TaVMoO8 [P1] (P1 order with 100% unlike pairs) was studied in DFT (LDA) (remark: doubtful: the cells may differ in a second way, such as a distortion that only some of them made, so their differences needn't come from the stated change), where its calculated band gap equals 1.1 eV. Within DFT-HSE06, InAlPAs [P3m1] is found to have a calculated band gap of 2.1 eV. Within B3LYP, YIn2AlO6 [R3] is found to have a calculated band gap of 4.6 eV. A free-standing 2D crystal of Bi2Sb2Se3TeS2 was studied in HSE06@PBE, where its calculated band gap equals 1.0 eV. Ge2TeSe [Pmc21] (-3.6% uniaxial strain along [100], other dimensions held) was studied in rev-vdW-DF2, where its calculated band gap equals 0.0 eV. Within PBEsol+U, hafnium zirconate [I41md] is found to have a calculated band gap of 3.6 eV. cadmium metastannate [C2/m] was studied in HSE06@PBE, where its calculated band gap equals 2.0 eV. In experiments on CdSnO3 (Pnma), the band gap is 3.0 eV (powder). BaCaZr2O6 [Cmmm] was studied in DFT-PBEsol, where its calculated band gap equals 3.1 eV. Within PBEsol0, Ce2HfO6 [P-3m1] is found to have a calculated band gap of 4.1 eV. Within DFT (LDA), cubic LuCu5 (-1% biaxial strain in the (001) plane) is found to have a calculated band gap of 0.0 eV. Zr3Pt [P63/mmc] was studied in DFT-PBE, where its calculated band gap equals 0.0 eV. LiCaSb [P4/nmm] was studied in DFT-HSE06, where its calculated band gap equals 1.5 eV. Within DFT (LDA), Mg6S5Se [P3m1] is found to have a calculated band gap of 2.5 eV. Within DFT-PBE, CaAl2PbO6 [P4/mmm] is found to have a calculated band gap of 0.0 eV. FePdNi2 [Pmm2] (+0.75% shear strain between [010] and [100]) was studied in DFT-PBEsol, where its calculated band gap equals 0.0 eV. Se2MoO9 [Cmmm] (at 6 GPa) was studied in DFT-PBEsol, where its calculated band gap equals 0.0 eV.